Calculated properties

r²SCAN gives monoclinic Li3TlCl6 (space group No. 12) an atomic volume of 22.0 Å3/atom.
r²SCAN gives cubic Sc4Sn3 (space group No. 220) a formation energy from the elements of -0.72 eV per atom.
GGA-PBEsol predicts that Zr3TiN4 (space group R-3m) has an atomic volume of 11.2 Å3/atom.
Measurements on CrSb2 (I4/mcm) find a bulk modulus of 77 GPa (synchrotron powder XRD in a diamond anvil cell). r²SCAN gives marcasite CrSb2 a bulk modulus B0 of 67 GPa.
GW (G0W0@r²SCAN) gives trigonal CS2O3F2 (space group No. 152) a theoretical band-gap energy of 5.74 eV.
HSE predicts that monoclinic Sr2P2S6 (space group No. 14) has a theoretical band-gap energy of 4.26 eV.
r²SCAN predicts that tetragonal YPd2O4 (space group No. 88) has an atomic volume of 11.8 Å3/atom.
DD-RSH-CAM with spin-orbit coupling predicts that Be2Si2As3P (space group C2) has a theoretical DD-RSH-CAM minimum direct gap minus fundamental gap of 0.06 eV.
HSE gives triclinic Cr7(PO4)6 (space group No. 2) a maximum local magnetic moment of 3.15 Bohr magnetons, a spontaneous magnetization of 0.00 T and a magnetic energy difference ΔE = E_other − EFM (lowest-energy other order) of -16 meV per magnetic atom.
r²SCAN+U predicts that fresnoite-type Rb2V3O8 (remark: the magnetic order is undecided) has a maximum local magnetic moment of 0.66 Bohr magnetons, a spontaneous magnetization of 0.05 T and a magnetic energy difference ΔE = E_other − EFM (lowest-energy other order) of 0.0 meV per magnetic atom.
r²SCAN predicts that hexagonal LaNi3Rh2 (space group No. 191) has a formation energy from the elements of -0.26 eV per atom.
G0W0@HSE06 with spin-orbit coupling gives chalcopyrite CdSnAs2 (space group No. 122) (start: HSE06) a G₀W₀ margin of the topological class of 0.22 eV and an E_inv (G0W0, negative for inverted bands) of 0.22 eV.
HSE predicts that monoclinic Rb2Ge2Se5 (space group No. 15) has a theoretical band-gap energy of 2.57 eV.
r²SCAN gives cubic Ti3Cu2O (space group No. 213) an atomic volume of 12.6 Å3/atom.
r²SCAN predicts that the (110) facet of tetragonal V8Co (space group No. 139) has an E_surf of 2.64 J m⁻².
r²SCAN+rVV10 predicts that monoclinic Cu2ZnSnTe2Se2 (space group No. 5) has a total magnetic moment per atom of 0.00 μB/atom.
r²SCAN predicts that the (102) surface of Fe2Pt (space group I4/mmm) has a WF of 4.51 eV.
r²SCAN gives monoclinic Mg2AsF (space group No. 11) a shear modulus of 33 GPa and a modulus of elasticity of 79 GPa.
r²SCAN predicts that Th2GeN2 (space group I4/mmm) has a formation energy from the elements of -1.43 eV per atom.
HSE06+D3 predicts that SiSeS (space group P21/c) has an atomic volume of 23.3 Å3/atom.
r²SCAN predicts that orthorhombic Mn2Pd5Sn (space group No. 55) has a shear modulus of 57 GPa and a modulus of elasticity of 152 GPa.
r²SCAN gives Mn2SiB2 (space group Cmmm) a total magnetic moment per atom of 0.00 μB/atom.
G0W0@r²SCAN, before the exciton predicts that rhombohedral RbCaCl3 (space group No. 167) has a theoretical fundamental gap from G0W0 without electron–hole interaction of 8.63 eV.
Measurements on SnSe (Pnma) find a band gap of 0.9 eV (approximate). HSE predicts that β-SnSe (space group Cmcm) has a theoretical band-gap energy of 0.48 eV.
r²SCAN gives monoclinic Sr8Bi4O17 (space group No. 8) a ρ of 6.30 g/cm³, a ΔE vs. competing phases of 62 meV/atom and an E_coh of 4.66 eV per atom.
r²SCAN predicts that Co3RuGa4 (space group Pmmm) has an atomic volume of 12.2 Å3/atom.
r²SCAN predicts that the (102) facet of orthorhombic ordered CuTe0.5S0.5 (space group No. 29) has an E_surf of 0.30 J m⁻².
PBEsol+DMFT at 600 K, paramagnetic predicts that orthorhombic ZrTaN3 (space group No. 62) (double counting: following, bands: pbesol, kelvin: 600) has a DMFT gap in the paramagnetic phase of 0.0 eV, a mass renormalisation factor within DMFT of 1.00, a γ_DMFT per f.u. of 1.0 mJ/(mol K²), a DMFT local moment m_loc on long timescales of 0.00 Bohr magnetons and an equal-time local moment from DMFT of 1.476 Bohr magnetons.
r²SCAN gives orthorhombic LaZrTa3O11 (space group No. 20) a ρ of 7.30 g/cm³ and an E_coh of 7.44 eV per atom.
r²SCAN predicts that the (10-1) facet of monoclinic Mg2Si5N8 (space group No. 9) (remark: may be polar) has an E_surf of 2.36 J m⁻².
G0W0 with the Wannier-Mott model (from r²SCAN) predicts that hexagonal ordered Ba1.5Sr1.5BiN (space group No. 194) has a lowest G₀W₀-BSE excitation energy at Q = 0 of 1.48 eV.
r²SCAN gives monoclinic CAsON2S2F5 (space group No. 14) a bulk modulus B0 of 10 GPa.